First-principles data

Q: What does HSE06 give for scandium titanium nitride (ScTi$_3$N$_5$) (Cm, #8)?
A: The calculated energy gap is 2.06 eV.

Task: estimate the HSE06 result for Sb2O3 (Pccn).
Answer: calculated energy gap 3.00 eV
In the lab, it shows an optical gap of 3.32 eV (taking the transition as direct, at an unstated temperature, by diffuse reflectance, on a powder).

Q: What does HSE06 give for Rb3VO4 (Cc)?
A: The calculated energy gap is 5.59 eV.

Task: estimate the HSE06 result for zinc gallium aluminum telluride (ZnGaAlTe$_4$) (I-4, #82).
Answer: calculated energy gap 1.60 eV

Task: estimate the PBE result for La6Al2As7 (R-3).
Answer: calculated energy gap 0.00 eV

Q: What does r2SCAN+U give for potassium lithium tungsten chloride (KLiWCl$_6$) (Pmmm, #47)?
A: The calculated energy gap is 1.40 eV.

Task: estimate the HSE06 result for LiF (Pm-3m).
Answer: calculated energy gap 10.16 eV
As measured, LiF (Fm-3m) has a band gap of 13.7 eV (single crystal, optical absorption).

Q: What does r²SCAN give for barium copper palladium oxide (Ba$_2$CuPdO$_4$) (Imma, #74)?
A: The calculated energy gap is 0.35 eV.

Q: What does HSE06 give for thallium cadmium telluride (Tl$_4$CdTe$_3$) (I4/mcm, #140)?
A: The calculated energy gap is 0.00 eV.

Task: estimate the evGW0 result for rubidium lithium beryllium fluoride (Rb$_3$LiBe$_2$F$_8$) (P-3m1, #164).
Answer: calculated energy gap 12.15 eV

Task: estimate the HSE06 result for BaSi2O5 (Pmn21).
Answer: calculated energy gap 6.63 eV

Q: What does HSE06 give for Lu$_4$As$_2$Te$_3$ (Immm, #71)?
A: The calculated energy gap is 0.27 eV.

Task: estimate the HSE06 result for rhodium arsenide (RhAs$_3$) (Im-3, #204).
Answer: calculated energy gap 0.05 eV

Task: estimate the HSE06 result for lead iridium selenide (PbIr$_2$Se$_3$) (P2$_1$, #4).
Answer: calculated energy gap 0.00 eV

Task: estimate the r2SCAN+U result for VBrCl$_2$ (C2/m, #12).
Answer: calculated energy gap 0.95 eV

Task: estimate the DD-r2SCANH with spin-orbit coupling result for Ge$_3$SeS$_5$ (Cc, #9).
Answer: calculated energy gap 3.83 eV

Task: estimate the HSE06 result for P$_2$S$_2$I$_4$ (C2/m, #12).
Answer: calculated energy gap 2.19 eV

Q: What does r2SCAN+rVV10 give for cesium copper oxide (Cs$_3$CuO$_3$) (C2/m, #12)?
A: The calculated energy gap is 1.32 eV.

Task: estimate the HSE06 result for lithium lutetium niobium oxide (LiLu$_2$NbO$_6$) (P2$_1$, #4).
Answer: calculated energy gap 5.58 eV

Task: estimate the r2SCAN+U result for beryllium nickel fluoride (BeNiF$_5$) (P1, #1).
Answer: calculated energy gap 0.98 eV

Task: estimate the G0W0 with spin-orbit coupling result for BiAs$_2$Te$_3$I$_3$ (C2/m, #12).
Answer: calculated energy gap 1.08 eV

Task: estimate the HSE06 result for (SOF$_2$)(CSF$_4$) (P1, #1).
Answer: calculated energy gap 4.66 eV

Q: What does r2SCAN0 give for rubidium magnesium chloride (Rb$_2$MgCl$_4$) (I4/mmm, #139)?
A: The calculated energy gap is 7.44 eV.

Q: What does r2SCAN+rVV10 give for In(OH)$_3$ (Cc, #9)?
A: The calculated energy gap is 3.60 eV.
Experimentally, In(OH)3 (cubic, Im-3) has a band gap of 4.99 eV (powder, UV-vis diffuse reflectance).